DFT results

At the DFT (PBE) level, the (10-10) face of ScHfSi [P6$_{3}$/mmc] (4.0 Å film) shows a WF of 2.98 eV.

At the HSE06@PBE level, the (100) face of BaTeS$_{2}$ [P-42$_{1}$m] (7.2 Å film) shows a computed direct gap E$_{g}$,dir of 2.394 eV.

According to DFT (r2SCAN), the (11-20) face of ordered Sn$_{0.25}$Si$_{0.75}$ [R3m] (4.1 Å film, hydrogen-capped) has an E$_{vac}$ − E$_{CBM}$ of 2.98 eV.

At the DFT (PBEsol) level, the (11-20) face of BaAu$_{2}$ [P6/mmm] (12.0 Å film) shows a WF of 3.33 eV.

According to DFT (PBEsol), Cd6Te5Se [Cm] has a formation enthalpy of -0.40 eV atom⁻¹.

At the AM05 level, ordered Ge$_{0.875}$Si$_{0.125}$ [R3] (remark: doubtful) shows an electronic density of states near the Fermi level (within about 0.4 eV) of 0.190 states/eV per atom.

At the DFT (PBEsol) level, a two-dimensional (2D) nanosheet of Nb$_{3}$S$_{3}$TeSe$_{2}$ (remark: doubtful: the cell and its end members may not have kept one structure) shows an E$_{mix}$ (reference: NbSSe and NbSTe sheets of the same type) of -3.009 meV per atom.

At the DFT (PBE) level, the (100) surface of ZrGa3 [I4/mmm] (7.8 Å film) shows an average nearest-neighbor distance ⟨d$_{NN}$⟩ of 2.771 Å, a geometric slab thickness excluding atomic radii of 6.185 Å and a shortest interatomic distance d$_{min}$ of 2.749 Å.

According to PBE+D3(BJ), a two-dimensional (2D) nanosheet of 1T-SnSe$_{2}$ [P-3m1] (3 layers) has an average nearest-neighbor distance ⟨d$_{NN}$⟩ of 2.730 Å, an out-of-plane distance between the outermost atoms of 15.24 Å and a mean interlayer distance of 6.021 Å.

At the DFT (PBEsol) level, CrB-type CaSi shows an electronic density of states near the Fermi level (within about 0.2 eV) of 0.466 states/eV per atom and a mean carrier speed at the Fermi energy of 3.745 10⁵ m/s.

According to DFT (PBEsol), the (100) face of Sr$_{2}$TiSnO$_{6}$ [I4/m] (11.2 Å film) has a specific surface energy of 1.15 J m-2.

According to PET-MAD-S 1.6 (machine-learned potential), CdZrN$_{2}$ [R-3m] has a bulk modulus of 181 GPa.

At the mBJ level, the neutral Hg$_{i}$ defect in ordered Cd$_{0.25}$Hg$_{0.25}$Zn$_{0.5}$Se [P3m1] (32-atom cell) shows a computed largest gap near E$_{F}$ of 0.520 eV and a computed electronic gap between occupied and empty levels of 0.520 eV.

According to RPBE, the P$_{S}$ defect in spinel CuCo$_{2}$S$_{4}$ (12.5% P) has an electronic density of states near the Fermi level (within about 0.4 eV) of 0.541 states/eV per atom.

At the DFT (PBE) level, InAl$_{2}$Ga$_{3}$N$_{6}$ [Cm] shows a conduction-band effective mass of 0.19 m₀.

At the r2SCAN0 level, ordered Mg$_{0.5}$Zn$_{0.5}$O [P4/mmm] (under -1.5% of biaxial strain in the (001) plane) shows a computed largest gap near E$_{F}$ of 4.849 eV and a computed electronic gap between occupied and empty levels of 4.849 eV. As measured, Mg0.5Zn0.5O (alloy, P63mc) has a band gap of 4.5 eV (film).

According to hybrid DFT (HSE06), a sheet of Bi2Te2Se has an E$_{vac}$ − E$_{CBM}$ of 4.52 eV.

According to DFT (PBEsol), the neutral V$_{Se}$ defect (next to 1 Cd and 3 Hg) in ordered Cd$_{0.6}$Hg$_{0.4}$Se$_{0.4}$Te$_{0.6}$ [Cm] (30-atom cell, from the pure elements) has a formation energy E$_{f}$ of 1.45 eV.

At the DFT (r2SCAN) level, the Li$_{Mg}$ defect (site 1 of 2) in MgZn$_{2}$O$_{3}$ [P3m1] (1 in 6) (remark: doubtful) shows a net spin magnetisation per cell of 0.300 μB and a largest local magnetic moment (spin contribution) of 0.030 μB.

At the DFT (PBE) level, the Ge$_{P}$ defect in rock-salt SnP (1 in 16) (remark: doubtful: it includes the strain energy of another functional's geometry) shows an energy of substitution of 0.46 eV.

At the GLLB-SC level, a two-dimensional (2D) nanosheet of ordered W$_{0.5}$Mo$_{0.5}$S$_{2}$ [C2/m] (2 layers) shows a computed band gap of 1.83 eV. In the lab, W0.5Mo0.5S2 (alloy, P63/mmc) shows a band gap of 2.2 eV (1 layer, 300 K, scanning tunnelling spectroscopy).

According to DFT (PBEsol), the (11-20) face of TiNbAlC [P-3m1] (6.1 Å film) has an electronic density of states near the Fermi level (within about 0.2 eV) of 0.719 states/eV per atom.

At the DFT-LDA level, a film with its surfaces parallel to the (010) planes of TiGeSi (about 8 Å thick (on the ordered crystal's own axes), with C for the outermost Ge) shows a WF of 4.28 eV.

At the DFT (PBEsol) level, the (100) face of AlB$_{2}$N$_{3}$ [I-4m2] (4.1 Å film) shows an ionization energy of 5.29 eV.